Computed values

compound & symmetry & system & theory & remark & result & observed \\
\hline
amorphous SiO$_{2}$ with 4.1 OH per 100 Å² of surface & - & bis(tert-butylimido)bis(dimethylamido)molybdenum adsorbed on a full inhibitor layer of (dimethylamino)trimethylsilane (bound by SiMe3(NMe2) + H* → SiC3H9* + C2H7N; 2.8 per nm²), less one molecule per cell,, 1.45 nm² periodic slab model & transition-state theory on r2SCAN+rVV10 & not checked against measurements; one patch of a glass that a learned potential made; the slab has a lower form; with estimated vibrations & common logarithm of k$_{des}$ in s⁻¹ for the molecularly adsorbed species leaving intact at 150 °C 12.2 & - \\
B19 MoPt & - & lattice parameters b < a < c & PBEsol & - & cell length a 4.454 Å; lattice parameter b 2.719 Å; lattice parameter c 4.914 Å & a = 4.475, b = 2.729, c = 4.914 Å (on the paper's own axes) \\
AlI(ads) on Mo(321) & - & - & r2SCAN+rVV10//rev-vdW-DF2 & the same calculation in rev-vdW-DF2 missed its lab check & energy of adsorption (negative = exothermic) -4.69 eV; ΔE$_{f}$ (vs. Al(s), HI(g), H$_{2}$(g)) -3.83 eV & - \\
beta-silicon nitride & P6$_{3}$/m & rhenium dopant on a silicon site, overall spin moment 0 μB when the defect charge is -1, 1 μB when it is -2, metastable arrangement when it is -2 & DD-r2SCAN & one charge is never the lowest (negative U); such values missed their lab check & reorganization energy in charge state -1, from the optimized geometry of charge state -2 1.03 eV; HR factor, q = -1, starting at the q = -2 geometry 34; effective vibrational quantum ħΩ at charge -1 along the generalized coordinate Q between charge states -1 and -2 25 meV; reorganization energy in charge state -2, from the optimized geometry of charge state -1 0.83 eV; HR factor, q = -2, starting at the q = -1 geometry 29; effective vibrational quantum ħΩ at charge -2 along the generalized coordinate Q between charge states -1 and -2 23 meV & - \\
ligand-exchange intermediate for Nb(CH$_{3}$O)$_{5}$(g) + AlH$_{3}$(g) → NbH(CH$_{3}$O)$_{4}$(g) + AlH$_{2}$(CH$_{3}$O)(g) & - & spin singlet, original and newly formed bonds coexisting & ωB97X-D3(BJ) & - & entropy relative to the separated reactants at 298 K and 1 bar -169.2 J/(mol K); length of the additional Nb-Al bond between the two reactants 2.95 Å; Nb-Al MBO (additional reactant–reactant bond) 0.23; net Hirshfeld charge on the first reactant moiety 0.16 e & - \\
the gas-phase dissociative ionization e⁻ + GeMe2(tBu) → GeMe(tBu)⁺ + CH3 + 2 e⁻ & - & - & r2SCAN-D4//ωB97X-D3(BJ) & not checked against measurements & thermodynamic threshold energy at 0 K 9.34 eV & - \\
unsupported (111) nanosheet comprising 5 cationic layers of orthorhombic Pca21-Hf$_{0.5}$Zr$_{0.5}$O$_{2}$ & - & polar c axis, layer-by-layer Hf/Zr ordering, 2 adsorbed H$_{2}$O per face per 45 Å² surface unit cell & r2SCAN+rVV10 & not checked against measurements & average cation–OH bond length for 2-fold coordinated OH on the positive polar surface 2.13 Å; average QTAIM charge of OH with 2 cation neighbors at the surface with positive polarization charge -0.69 e & - \\
bare (001)-oriented monoclinic WO$_{3}$ surface & - & ordered monolayer of the sulfonic acid C10H5F17O3S (R-SO3H → RSO3* + H*, R = 1H,1H,2H,2H-perfluorodecyl, H* on a surface anion), 3.69 × 10¹⁴ molecules/cm², 2 per cell & optB88-vdW on rev-vdW-DF2 geometries & not checked against measurements; protons moved, so the layer isn't quite the equation's product & ΔE$_{rxn}$ per molecule (vs uncoated surface + gas, negative if favourable) -2.71 eV & - \\
Sc-substituted polar orthorhombic ZrO$_{2}$ with Sc on 6.25% of cation sites and 1.56% of the O sites vacant to compensate it & - & (001)-oriented film, ε = -3% (biaxial), one Zr$_{30}$Sc$_{2}$O$_{63}$ special quasirandom structure, monodomain, x1 along the long cell axis, x3 along P referenced to fluorite & LDA & not checked against measurements; functionals disagree widely & piezoelectric coefficient e$_{33}$ -0.56 C/m² & - \\
InGaZnO$_{4}$ with an amorphous structure & - & O atom (bonded to 1 In and 2 Ga; 3.65 Å from the defect) at an O vacancy holding one H (charge +1; as H on metal; the missing O was bonded to 1 In, 2 Ga and 1 Zn; nearest metals Ga at 1.9 Å, Zn at 2.1 Å, In at 2.3 Å, Ga at 2.5 Å and Ga at 2.9 Å) & r²SCAN & such values missed their lab check; a learned potential made the glass & ¹⁷O NMR quadrupolar coupling parameter C_Q 4.94 MHz; asymmetry parameter of the nuclear quadrupole interaction 0.47 & - \\
amorphous Al$_{2}$O$_{3}$ with 7.2 OH per 100 Å² of surface & - & tricarbonyl(cycloheptatriene)molybdenum adsorbed on a full inhibitor layer of bis(dimethylamino)dimethylsilane (bound by SiMe2(NMe2)2 + H* → SiC4H12N* + C2H7N; 1.8 per nm²), less one molecule per cell,, 1.11 nm² periodic slab model & rev-vdW-DF2//r2SCAN+rVV10 & not checked against measurements; includes a rearrangement of the surface; one patch of a glass that a learned potential made; the slab has a lower form & molecular adsorption energy, E(surface + molecule) − E(surface) − E(molecule) -0.87 eV & - \\
the gas-phase dissociative ionization e⁻ + GeH2Me → GeHMe⁺ + H + 2 e⁻ & - & - & r2SCAN-D4//ωB97X-D3(BJ) & not checked against measurements & thermodynamic threshold energy at 0 K 10.79 eV & - \\